First-principles data

When Ca4Cl3FAt4 (space group I-42m) is calculated with HSE06+D3 (remark: without LO-TO splitting), the highest zone-center phonon frequency is 286 cm-1.
When N (space group P42/mnm) (at 1 GPa) is calculated with r2SCAN+D3(BJ) (remark: doubtful: two programs disagree under rVV10), the volume is 17.5 Å³/atom.
When TlAuI2 (space group C2/m, No. 12) (-1% axial strain in the [001] direction) is calculated with DFT-r2SCAN (remark: doubtful: two programs disagree under PBEsol), the lattice constant a is 9.755 Å.
When ordered Cd0.25Hg0.25Zn0.5S (space group R3m, No. 160) (ε = -4.5% along [11-20], all other strain components zero) is calculated with Stillinger-Weber (force field), the lowest optical phonon at the zone centre (negative if imaginary) is 51.02 cm⁻¹.
As measured, NiSi2 (Fm-3m) has a volume of 13.17 Å³/atom (diffraction). When NiSi2 (space group Cmce) is calculated with PET-OMat-S (machine-learned potential), the volume is 12.9 Å³/atom.
We ran PET-OMat-S (machine-learned potential) on SrCr2C2 (space group I4/mmm, No. 139) (under biaxial strain of -0.5% in the (001) plane) (remark: without LO-TO splitting) and found that its highest zone-center phonon frequency is 596 cm-1.
We ran PET-OMat-S (machine-learned potential) on MoPt3 (space group Pmmn) (+1.6% biaxial strain in the (100) plane) and found that its lowest optical phonon at the zone centre (negative if imaginary) is 64.67 cm⁻¹.
We ran DFT-r2SCAN on TiVC (space group Cmmm, No. 65) and found that its formation energy is -0.69 eV/atom.